Computed values

[r²SCAN] CoNiSi4 (P4/mmm), Be in an interstitial position: binding energy of a single interstitial Be atom = -1.60 eV, V(host + one Be atom) − V(host) = 3.1 Å^3, change in total magnetic moment of the cell on adding one Be atom = 0.00 μ_B
[r²SCAN] SiTi3 (Cmcm): bulk modulus B = 132 GPa
[G0W0 with spin-orbit coupling] Zn2Sn2Sb3P (C2): calculated band-gap energy = 0.34 eV
[PBEsol] N2YZr (R-3m): calculated density = 6.73 g/cm³, E_compound − E_competing phases = -11 meV atom⁻¹, DOS at E_F = 0.23 per eV per atom
[r²SCAN+rVV10] wurtz-kesterite CZGS: net magnetization = 0.00 μB/atom
[r²SCAN] Ca2Ga3Zn (001) (Cm): molecular N2 adsorption energy (DFT, r2SCAN) = -0.28 eV
[r²SCAN+rVV10, averaged at 300 K] GaO3Si (C2/c): average hole effective mass = 3.51 m₀
[r²SCAN] Cd3TeO6 (P21/c): calculated density = 7.42 g/cm³, E_compound − E_competing phases = 10 meV atom⁻¹, E_coh = 3.56 eV/atom
[r²SCAN] GaGeTi (Cmcm): difference in adsorption energies (H minus N) at the r²SCAN level = 0.537 eV
[r²SCAN] AuInSr (101) (Pnma): surface energy σ = 0.61 J/m^2
[r²SCAN] In24NbO56V7 (Fmm2): formation enthalpy = -2.03 eV/atom
[r²SCAN] AsCoOSc (P4/nmm) (remark: the magnetic order is undecided): maximum magnetic moment on an individual atom = 0.43 μ_B, saturation magnetisation μ_0M_s = 0.08 T, absolute value of the spin polarization at E_F = 40 %, energy gain of the FM state over the most stable alternative spin configuration = 0.0 meV per magnetic atom
[r²SCAN] takedaite (tricalcium diborate), (0001) surface plane: H2O adsorption energy at a metal or metalloid cation site = -0.82 eV, CO adsorption energy at a metal or metalloid cation site = -0.27 eV, adsorption energy difference (CO minus H2O) at a metal or metalloid cation site = 0.54 eV
[r²SCAN+rVV10] arsenopyrite (iron sulfarsenide): V/N = 14.1 Å^3/atom; vs experiment: volume = 14.62 Å³/atom (diffraction)
[r²SCAN+rVV10] Cd4MnSeTe4 (I-4): maximum magnetic moment on an individual atom = 4.37 μ_B, saturation magnetisation μ_0M_s = 0.00 T, energy gain of the FM state over the most stable alternative spin configuration = -5 meV per magnetic atom
[r²SCAN] Co24Ir7PdSc16 (110) (C2/m): surface energy σ = 2.18 J/m^2
[r²SCAN] barium cuprate (101) (Cmcm): surface energy σ = 0.59 J/m^2
[r²SCAN] Lu5Si4 (P4_12_12): rigidity modulus = 54 GPa, tensile modulus = 135 GPa
[r²SCAN] Dy2PdZn16 (0001) (R3m): surface energy σ = 1.18 J/m^2
[RPBE] YAgTeS (P21), (001) surface: energy of hydrogen adsorption with the revised Perdew–Burke–Ernzerhof (RPBE) functional = 1.14 eV
[BEEF-vdW, on RPBE's structures] Al4CaY (111) (F-43m): ΔE_ads of Cl* (DFT, BEEF-vdW) = -2.62 eV
[r²SCAN+rVV10] As7In24PdSe24 (P1): calculated band-gap energy = 0.14 eV
[r²SCAN+rVV10] InVCl3 (P63cm): bulk modulus B = 26 GPa
[HSE06] GdVO4 (I41/a): calculated direct band gap = 4.48 eV
[r²SCAN+rVV10] F6PbU (100) (Fm-3m) (remark: perhaps lowered by a distortion): surface energy σ = 0.17 J/m^2
[RPBE] MnCuAl2 (I4/mmm), (112) surface, slab: large: energy of oxygen adsorption with the revised Perdew–Burke–Ernzerhof (RPBE) functional = -0.343 eV
[r²SCAN+rVV10] tin(II) monofluorophosphate (P2_1/c): V/N = 14.5 Å^3/atom; vs experiment: volume = 14.88 Å³/atom (diffraction)
[r²SCAN+rVV10] CrCu2Se4 (P-42m), orbitals: Cr Cu Se: E_exf per unit area = 23.3 meV Å⁻², Cr s-projected share of the highest occupied states of the isolated monolayer = 0.00 %, contribution of chromium d orbitals to the top of the valence band of an isolated single layer = 0.00 %, Cu s-projected share of the highest occupied states of the isolated monolayer = 0.00 %, contribution of copper d orbitals to the top of the valence band of an isolated single layer = 27 %, Se s-projected share of the highest occupied states of the isolated monolayer = 0.00 %
[r²SCAN, against HSE06's band edges] orthorhombic O5TiY2, Ni in an interstitial position: donor level below the CBM = 1.81 eV, deepest defect transition level, from the nearer of the VBM and CBM = 2.41 eV
[r²SCAN] HOZr4 (I4_1md): rigidity modulus = 58 GPa, tensile modulus = 150 GPa
[r²SCAN] rhombohedral perovskite lanthanum chromium oxide: V/N = 11.7 Å^3/atom; vs experiment: volume = 11.79 Å³/atom (diffraction)
[r²SCAN] Al2FeRh (P4/mmm): formation enthalpy = -0.66 eV/atom